1. rhombohedral BTO (space group R3m), +1.2% biaxial strain in the (0001) plane: DFT-PBE directional harmonic mean hole mass ⟨1/m_h*⟩⁻¹ 1.500 mₑ, energy difference ΔE with respect to the unstrained lattice 2.907 meV/atom, average in-plane normal stress (+ tensile, − compressive) 3.172 GPa
2. ordered Sn0.25Si0.25Ge0.5 (space group I-42d): B3PW91 calculated smallest direct gap 1.117 eV
3. willemite-II silicon nitride, +1.6% uniaxial strain along [001]: GFN1-xTB (tight binding) volume per atom 10.5 A^3/atom; vs experiment: unstrained Si3N4 (P63/m): volume = 10.42 Å³/atom (diffraction)
4. Zn2Ge2AsP3 (space group C2), at 1.5 GPa: DFT-PBE directional harmonic mean hole mass ⟨1/m_h*⟩⁻¹ 0.169 mₑ
5. Li3Al2 (space group R-3m): MACE-MPA-0 (machine-learned potential) volume per atom 15.9 A^3/atom
6. TaNbN (space group P3m1): DFT-PBE density of states N(E) averaged over approximately E_F ± 0.2 eV 0.398 states/eV per atom, mean Fermi speed 6.170 10⁵ m/s
7. Ag3Sb (space group Pmm2): DFT-PBEsol volume per atom 18.9 A^3/atom; vs experiment: volume = 18.69 Å³/atom (diffraction)
8. ordered Cd0.5Hg0.5S (space group Cm), +1% uniaxial strain along [100]: AM05 directional harmonic mean hole mass ⟨1/m_h*⟩⁻¹ 0.177 mₑ, energy difference ΔE with respect to the unstrained lattice 0.370 meV/atom, uniaxial stress (tension positive) 0.472 GPa
9. Hf2Sn2S7Se (space group Cm), +3% uniaxial strain along [001], other dimensions held: DFT-PBEsol calculated E_gap 0.00 eV
10. Ag5InSnSb (space group Pmm2), +1.5% biaxial strain in the (001) plane: DFT-PBEsol density of states N(E) averaged over approximately E_F ± 0.2 eV 0.292 states/eV per atom, energy difference ΔE with respect to the unstrained lattice 0.820 meV/atom, average in-plane normal stress (+ tensile, − compressive) 1.179 GPa
11. MnFeCoGe (space group F-43m): optB88-vdW volume per atom 11.5 A^3/atom
12. Na2CdGe (space group F-43m): r²SCAN+SOC formation energy -0.14 eV atom⁻¹
13. ordered LaAl1.5In0.5 (space group Pmm2), -1% biaxial strain in the (001) plane: PET-OMAD-S (machine-learned potential) energy difference ΔE with respect to the unstrained lattice 1.532 meV/atom, average in-plane normal stress (+ tensile, − compressive) -1.024 GPa
14. Ge (space group Ia-3), at 2 GPa: SevenNet-0 (machine-learned potential) volume per atom 21.1 A^3/atom; vs experiment: Ge (Fd-3m) at ambient pressure: volume = 22.64 Å³/atom (298 K, diffraction)
15. SnH (space group P42/mmc): DFT-PBEsol mass density 6.295 g/cm³, mean nearest-neighbour (NN) spacing 2.128 Å, cell length a 3.935 Å, c lattice constant 4.079 Å, mean distance between the tin site and the 4 closest atoms 2.216 Å
16. NbMoS3Se (space group P3m1): PBE+D3(BJ) volume per atom 18.5 A^3/atom